Sc3CoIn2 in P4/mmm, -2.4% biaxial strain in the (110) plane
functional: PBEsol
remark: without LO-TO splitting
highest-frequency Γ mode without LO–TO splitting: 279 cm⁻¹

FeAl in Imma, +1% biaxial strain in the (001) plane
functional: PET-OMat-S (machine-learned potential)
remark: without LO-TO splitting
highest-frequency Γ mode without LO–TO splitting: 371 cm⁻¹

CoNi2Ag in R-3m
functional: r2SCAN
remark: without LO-TO splitting
highest-frequency Γ mode without LO–TO splitting: 287 cm⁻¹

Ca₂AgSn in Fm3̄m, cubic
functional: r2SCAN
remark: without LO-TO splitting
highest-frequency Γ mode without LO–TO splitting: 188 cm⁻¹

In₅SnSb₃Te in P1, triclinic, -2.4% uniaxial strain along [010]
functional: PET-OMat-S (machine-learned potential)
remark: without LO-TO splitting
highest-frequency Γ mode without LO–TO splitting: 177 cm⁻¹

VGaF₆ in R3̄, rhombohedral
functional: r2SCAN
remark: without LO-TO splitting
highest-frequency Γ mode without LO–TO splitting: 651 cm⁻¹

Sr2SiO4 in I4/mmm
functional: PBEsol
remark: without LO-TO splitting
highest-frequency Γ mode without LO–TO splitting: 611 cm⁻¹

Ba₂NbSnO₆ in P4/mmm, tetragonal
functional: r2SCAN
remark: without LO-TO splitting
highest-frequency Γ mode without LO–TO splitting: 585 cm⁻¹

Cd3Zn3S2Se4 in P3m1, +0.8% uniaxial strain along [1-100]
functional: Stillinger-Weber (force field)
remark: without LO-TO splitting
highest-frequency Γ mode without LO–TO splitting: 418 cm⁻¹

SrPdAuSi₂ in I4̄m2, tetragonal, +2.4% uniaxial strain along [110], other dimensions held
functional: HSE06
remark: without LO-TO splitting
highest-frequency Γ mode without LO–TO splitting: 323 cm⁻¹

Cu2HgI4 in P-42m
functional: PET-OMAD-S (machine-learned potential)
remark: without LO-TO splitting
highest-frequency Γ mode without LO–TO splitting: 151 cm⁻¹

SrAuSn₂Si in I4mm, tetragonal
functional: rev-vdW-DF2
remark: without LO-TO splitting
highest-frequency Γ mode without LO–TO splitting: 325 cm⁻¹

B₆NP₅ in Pmm2, orthorhombic
functional: GFN1-xTB (tight binding)
remark: without LO-TO splitting
highest-frequency Γ mode without LO–TO splitting: 859 cm⁻¹

Sr₂NH (strontium nitride hydride) in P3̄m1, trigonal
functional: HISS+SOC
remark: without LO-TO splitting
highest-frequency Γ mode without LO–TO splitting: 752 cm⁻¹

LuZrTaO₆ in P4₂nm, tetragonal
functional: r2SCAN
remark: without LO-TO splitting
highest-frequency Γ mode without LO–TO splitting: 822 cm⁻¹

TiSiO₄ (titanium orthosilicate) in Cmmm, orthorhombic, at 15 GPa
functional: PBEsol
remark: without LO-TO splitting
highest-frequency Γ mode without LO–TO splitting: 914 cm⁻¹

RbKLi₂Se₂ in P4mm, tetragonal, +3% biaxial strain in the (110) plane
functional: r²SCAN+D3(BJ)
remark: without LO-TO splitting
highest-frequency Γ mode without LO–TO splitting: 362 cm⁻¹

CaY₂SnO₆ in R3, rhombohedral, +4.5% biaxial strain in the (10-10) plane, other dimensions held
functional: MACE-MPA-0 (machine-learned potential)
remark: without LO-TO splitting
highest-frequency Γ mode without LO–TO splitting: 514 cm⁻¹

ZnAl₂SiN₄ in Pm, monoclinic
functional: r2SCAN
remark: without LO-TO splitting
highest-frequency Γ mode without LO–TO splitting: 955 cm⁻¹

Sr₂Au in Pnnm, orthorhombic, +2.4% biaxial strain in the (010) plane
functional: PBEsol
remark: without LO-TO splitting
highest-frequency Γ mode without LO–TO splitting: 130 cm⁻¹

rhombohedral dibismuth tritelluride in R3̄m, rhombohedral
functional: SevenNet-l3i5+D3(BJ) (machine-learned potential)
remark: without LO-TO splitting
highest-frequency Γ mode without LO–TO splitting: 139 cm⁻¹
measured: highest zone-centre phonon = 137.6 cm⁻¹ (4 K, Raman scattering)

Ga₄AlPSb₄ in R3m, rhombohedral
functional: PBEsol
remark: without LO-TO splitting
highest-frequency Γ mode without LO–TO splitting: 340 cm⁻¹

RuPdSi in F4̄3m, cubic
functional: PET-OMAD-S (machine-learned potential)
remark: without LO-TO splitting
highest-frequency Γ mode without LO–TO splitting: 368 cm⁻¹

MgCdPd3Si in R3m, +1.6% uniaxial strain along [1-100]
functional: r2SCAN
remark: without LO-TO splitting
highest-frequency Γ mode without LO–TO splitting: 348 cm⁻¹